DFT results

Compound & Space group & System & experiment & Theory & Remark & Result \\
\hline
cubic fluorite O$_2$Sn & - & - & O2Sn (P42/mnm): Young's modulus 263 GPa (298 K), Poisson's ratio 0.29 (298 K); O2Sn (rutile, P42/mnm): shear modulus 101.8 GPa & SevenNet-0 (machine-learned potential) & - & isotropic shear modulus μ (Hill approximation) 58.56 GPa; Young's modulus (Voigt–Reuss–Hill average) 159.6 GPa; single-crystal elastic constant C11 435.6 GPa; single-crystal elastic constant C12 72.61 GPa; single-crystal elastic constant C44 20.72 GPa; ν$_H$ 0.363 \\
Cd$_2$S$_4$SeZn$_3$ & R3m & at 1.5 GPa & - & PBEsol & - & reciprocal of the direction-averaged inverse hole effective mass 0.305 m_0 \\
BrCrS & Pmmn & at 6 GPa & BrCrS (Pmmn): a = 3.513, b = 4.746, c = 7.917 Å (single crystal, 15 K, synchrotron single-crystal X-ray diffraction, on the paper's own axes); BrCrS (Pmmn) at ambient pressure: density 4.099 g/cm³ (single crystal, 294 K, X-ray density, single-crystal X-ray diffraction) & rev-vdW-DF2 & - & a 3.459 Å; length of lattice vector b 4.659 Å; c-axis length 7.112 Å; ρ$_{calc}$ 4.752 g/cm^3; average nearest-neighbor distance ⟨d$_{NN}$⟩ 2.388 Å; minimum first-shell coordination distance d$_{min}$ of Cr 2.354 Å \\
HgAs2O6 & P-31m & - & - & PET-OMat-S (machine-learned potential) & without LO-TO splitting & highest-frequency Γ mode without LO–TO splitting 690 1/cm \\
Ba2ZrSnO6 & P4/mmm & -1.5% uniaxial strain along [001] & - & rigid-ion Morse (force field) & - & volume per atom 14.3 Å³ per atom \\
RbZn2AsSe & I-4m2 & - & - & PBE & - & volume per atom 29.6 Å³ per atom \\
lanthanum yttrium aluminum oxide (LaYAl$_2$O$_6$) & I-42m & - & - & PBEsol & - & lowest optical phonon frequency at Γ (imaginary shown as negative) -124.0 1/cm \\
D019 Ti3Sn & P63/mmc & at 3 GPa & - & WC & - & density of states within about 0.2 eV of the Fermi energy 1.005 states/eV per atom \\
CuInC2O6 & R-3 & - & - & SevenNet-l3i5 (machine-learned potential) & - & single-crystal elastic constant C11 162.8 GPa; single-crystal elastic constant C12 108.7 GPa; single-crystal elastic constant C13 59.51 GPa; single-crystal elastic constant C33 101.1 GPa; single-crystal elastic constant C44 -8.72 GPa \\
scandium aluminum oxide (Sc$_3$AlO$_6$) & Cm & at 4 GPa & - & RPBE & - & volume per atom 12.3 Å³ per atom \\
vanadium tungsten oxide (VWO$_5$) & I4mm & - & - & PBEsol & - & volume per atom 16.5 Å³ per atom \\
AsSSbTe$_2$ & - & 2D sheet, +3% biaxial strain in its plane & - & HSE06@PBE & doubtful & ionization energy 6.13 eV \\
gallium aluminum nitride (Ga$_2$AlN$_3$) & C2/c & - & Ga2AlN3 (alloy, P63mc): band gap 4.09 eV (film, photoluminescence peak) & LAK & - & theoretical band gap 2.50 eV \\
anhydrite (CaO$_4$S) & - & -1.6% uniaxial strain along [100] & - & HSE06@PBE & - & theoretical band gap 8.18 eV \\
Fe-Co-Pt-Ni compound FeCoPt$_3$Ni$_3$ & Pmm2 & - & - & PBE & - & magnetization M 1.03 μ_B/atom \\
NaBiTe2 & P3m1 & - & - & LDA & - & volume per atom 37.8 Å³ per atom \\
Al$_5$As$_3$PSb & Cm & - & - & GFN1-xTB (tight binding) & - & K$_0$ 69 GPa \\
InAlN2 & P3m1 & - & - & PBE & doubtful & relative permittivity ε$_r$ (electronic contribution, averaged over directions) 6.471; zero-frequency electronic refractive index (directional average) 2.544 \\
tin hafnium zirconium oxide (Sn$_2$HfZrO$_6$) & P4/mmm & - & - & PBEsol & - & formation enthalpy -2.47 eV atom⁻¹ \\
O$_2$Si & C2 & +2% biaxial strain in the (001) plane, other dimensions held & unstrained O2Si (P42/mnm): optical gap 8.75 eV (single crystal, 290 K, optical absorption threshold) & LDA & - & theoretical direct gap E$_g$,dir 6.304 eV \\
Cd$_5$S$_5$SeZn & P2 & - & - & SevenNet-l3i5 (machine-learned potential) & - & lowest optical phonon frequency at Γ (imaginary shown as negative) 43.82 1/cm \\
molybdenum cobalt nickel phosphide (Mo$_2$CoNiP$_2$) & P-62m & at 1.5 GPa & - & PBE & - & a 5.797 Å; c-axis length 7.545 Å; ρ$_{calc}$ 8.427 g/cm^3; average nearest-neighbor distance ⟨d$_{NN}$⟩ 2.281 Å; minimum first-shell coordination distance d$_{min}$ of Ni 2.209 Å; longest Ni–neighbour distance in the first coordination sphere 2.816 Å \\
Mo$_2$S$_7$SeW$_2$ & Cm & - & - & rev-vdW-DF2 & - & reciprocal of the direction-averaged inverse hole effective mass 0.706 m_0 \\
tin lead sulfide (SnPb$_3$S$_4$) & Pm-3m & - & - & PBEsol & - & theoretical band gap 0.00 eV \\